## perovskite cesium calcium fluoride
HSE06@PBE results
calculated smallest direct gap: 9.379 eV

## cesium hexachloroplumbate(IV) in Fm-3m, using the Cs2PtCl6 cell parameters
LAK results
calculated smallest direct gap: 1.382 eV

## 3C-silicon carbide in F-43m, [001]–[110] shear strain: +5.4%
GW (G0W0@PBE) results
calculated smallest direct gap: 5.171 eV
measured: unstrained SiC (3C, F-43m): smallest direct gap 6.0 eV (298 K)

## rocksalt barium selenide, -0.75% biaxial strain parallel to (001)
DFT-PBEsol results
calculated smallest direct gap: 1.962 eV
measured: unstrained BaSe (NaCl structure, Fm-3m): smallest direct gap 3.66 eV (2 K, at X)

## half-Heusler LiCdP
DFT (LDA) results
calculated smallest direct gap: 0.547 eV
measured: band gap 1.3 eV (half-Heusler)

## zincblende zinc oxide
optB88-vdW results
calculated smallest direct gap: 0.906 eV
measured: band gap 3.27 eV (zinc blende)

## MgZnSSe in Pmm2, +2.4% biaxial strain parallel to (010)
HSE06@PBE results
calculated smallest direct gap: 2.854 eV

## lithium zirconium nitride in P-3m1, +2% [11-20] uniaxial strain
LAK results
calculated smallest direct gap: 3.017 eV

## rosiaite-type lead metaantimonate, (0001) biaxial strain, ε_∥ = +2%, ε_⊥ = 0
HSE06@PBE results
calculated smallest direct gap: 3.280 eV

## cooperite (platinum(II) sulfide), (001) biaxial strain, ε_∥ = -3%, ε_⊥ = 0
GW (G0W0@PBE) results
calculated smallest direct gap: 0.954 eV
measured: PtS (tetragonal, B17, P42/mmc): band gap 0.64 eV (polycrystal, thermal gap, p-type)

## LiMgN in F-43m
hybrid DFT (HSE06) results
calculated smallest direct gap: 3.640 eV
measured: LiMgN (alloy, Fm-3m): band gap 3.2 eV (photoacoustic spectroscopy)

## B2PSb in R3m, +1% biaxial strain parallel to (0001)
GW (G0W0@PBE) results
calculated smallest direct gap: 2.036 eV